Computed values

tetragonal VPbO₃ / r²SCAN / volume 13.7 Å³ per atom [observed: volume = 13.45 Å³/atom (90 K, diffraction)]
AlPt₂Y (space group P6₃/mmc), temperature: 300 / PET-MAD, anharmonic (SCPH), static frequency at 300 K, on a structure that the potential relaxed and DFT didn't / static frequency of the lowest optical mode at Γ at 300 K by SCPH in a learned potential 62 cm⁻¹
TaBa₂Li₃N₄ (space group C2/c) / r²SCAN / density 5.73 g/cm³ / energy above competing phases -23 meV/atom / cohesive energy 4.62 eV/atom
YLuTlF₇ (space group Cmcm) / r²SCAN / density 5.95 g/cm³ / energy above competing phases 29 meV/atom / cohesive energy 5.59 eV/atom
ZnPdTm (space group Pnma) / r²SCAN / formation energy -0.81 eV per atom
CdTlNaTe₂ (space group I4̄m2) / r2SCAN+rVV10 / calculated band gap 1.44 eV
PdNbS2 (space group P63/mmc) / r²SCAN / density 6.09 g/cm³ / energy above competing phases 49 meV/atom / cohesive energy 5.03 eV/atom / states at Fermi level 0.45 per eV per atom
calcium titanate (CaTiO₃) (space group R3̄) / r²SCAN / density 3.73 g/cm³ / energy above competing phases 49 meV/atom / cohesive energy 6.46 eV/atom [observed: CaTiO3 (Pnma): density = 3.98 g/cm³ (298 K)]